Crystal	Symmetry	Case	Method	Remark	Result	experimental value
Sr₂AuAsO₆	C2/m	-	HSE06	-	average distance between Sr and its 8 nearest neighbours 2.631 Å	-
W2MnB2	P4/mbm	-	HSE06	not the ground state	mean density of states in a window of roughly ±0.4 eV centred on E_F 0.234 states/eV per atom; spin polarization near the Fermi level 19.35 %; largest atomic spin magnetic moment 3.231 μB	-
tetragonal barium yttrium tantalate	-	(100) surface plane, 5.9 Å film	r2SCAN	-	VBM depth below vacuum 5.03 eV	-
cubic scandium oxide	-	-	PBEsol	-	enthalpy of formation -3.65 eV atom⁻¹	formation enthalpy = -1909 kJ/mol (cubic)
ScInGaN₃	C2	Oᵢ×, 36-atom cell, from the pure elements	PBEsol	-	ΔE_f 0.10 eV	-
MnFe₂Ni₃	Amm2	-	HSE06	-	mean density of states in a window of roughly ±0.2 eV centred on E_F 0.302 states/eV per atom; spin polarization near the Fermi level -23.67 %; largest atomic spin magnetic moment 3.699 μB	-
ordered Zr₀.₈₇₅Ti₀.₁₂₅N	P4/mmm	V_N× (site 3 of 4), 32-atom cell	PBEsol	-	mean density of states in a window of roughly ±0.4 eV centred on E_F 0.357 states/eV per atom	-
TlHCl₂	P2₁/m	-	HISS+SOC	-	calculated E_g 4.43 eV	-
BaPtGa2	R-3m	Sr substituting for Ba, 1 in 8	r2SCAN	-	ΔE_sub 0.07 eV	-
Bi2Sb2Se3Te3	-	neutral Sb-on-Te antisite (6-fold site) in a sheet, 20-atom cell	TASK	-	total magnetic moment per cell 1 μB; largest atomic spin magnetic moment 0.163 μB	-
barium tetrafluorobromate	I4̄	O_F (site 2 of 4), 1 in 32	r2SCAN	-	total magnetic moment per cell 1 μB; largest atomic spin magnetic moment 0.472 μB	-
CaAg₂O₄	I4₁/a	Pd_Ag, 1 in 8	HSE06	-	lattice parameter along the a axis 5.964 Å; unit-cell parameter c 9.999 Å; ⟨d⟩ from the doped site to its 4 NNs 1.944 Å; atomic volume change ΔΩ/Ω_0 0.016 %	-
Ag₄Cd₂Sn₂Te₇Se	Cm	middle pair	LDA	doubtful: it includes the strain energy of another functional's geometry	pair interaction energy (negative = attractive) 0.016 eV	-
lanthanum cobalt oxyphosphide	P4/nmm	(100) surface plane, 9.7 Å film	MS0	-	WF 3.55 eV	-
Au₃GaSn	P2₁/m	(100) surface plane, 10.9 Å film	AM05	doubtful: it includes the strain energy of another functional's geometry	surface energy σ 0.56 J/m^2	-
ordered Hf₀.₇₅Zr₀.₂₅Ru	Pmmm	V_Hf× (site 2 of 2), 32-atom cell	HISS	-	mean density of states in a window of roughly ±0.4 eV centred on E_F 0.201 states/eV per atom	-
barium molybdate	P2₁/m	(001) surface plane, 14.9 Å film	r2SCAN	-	VBM depth below vacuum 5.96 eV	-
Cd₂SiGePAs₃	P1	-	vdW-DF-C09	-	enthalpy of formation -0.06 eV atom⁻¹	-
IrRh₆Zn	P4/mmm	V_Ir×, 32-atom cell	HSE06	-	mean density of states in a window of roughly ±0.4 eV centred on E_F 0.748 states/eV per atom	-
CrBr2	P42/mnm	(001) surface, 7.5 Å film	PBEsol+U	-	electron affinity χ 5.43 eV	-
ZnAl2O4 spinel	Fd-3m	Ga substituting for Al, 1 in 16	r2SCAN	-	calculated maximum gap around the Fermi energy 4.647 eV; calculated electronic gap between occupied and empty levels 4.647 eV	-
Ta₆GaSb	Pm3̄	Sb_Ta×, 32-atom cell, from the pure elements	r2SCAN+SOC	doubtful: it includes the strain energy of another functional's geometry	ΔE_f 0.90 eV	-
Ba₂SrAu₆	P6/mmm	(101̄0) surface plane, 7.1 Å film	HISS	-	WF 3.07 eV	-
CsK₂At₃	P3̄m1	(112̄0) surface plane, 10.4 Å film	LDA	-	VBM depth below vacuum 5.26 eV	-
Li4OBr2	I4/mmm	(100) surface, 9.7 Å film	PBEsol	-	electron affinity χ 1.78 eV	-
Sn₂PSe₂	C2/m	-	LDA	-	mean density of states in a window of roughly ±0.4 eV centred on E_F 0.269 states/eV per atom	-
ordered GeS₀.₂₅Se₀.₇₅	Pc	Sb_Se (site 2 of 3), 1 in 12	r2SCAN	-	calculated maximum gap around the Fermi energy 0.822 eV; calculated electronic gap between occupied and empty levels 0.000 eV	GeS0.25Se0.75 (alloy, Pnma): band gap = 1.27 eV (nanostructure, diffuse reflectance)
SrZrPt₂	-	(110) surface slab, about 10 Å thick (on the ordered crystal's own axes), with La for the outermost Sr	HSE06	-	calculated E_g 0.00 eV	-
In2Al3N5	C2	(100) surface, 3.6 Å film	HSE06	-	calculated E_g^dir 1.138 eV	-
Mg₂CdZn₃S₆	Cm	Cd_Mg× (site 2 of 2), 24-atom cell, from the pure elements	HSE06	-	ΔE_f 1.66 eV	-
Mg₃Y₃AgCuZn	P3	In_Zn, 1 in 6	PBEsol	-	mean density of states in a window of roughly ±0.4 eV centred on E_F 0.835 states/eV per atom	-
AuAg2	Fddd	Pd substituting for Au, 1 in 8	HSE06	-	ΔE_sub -0.23 eV	-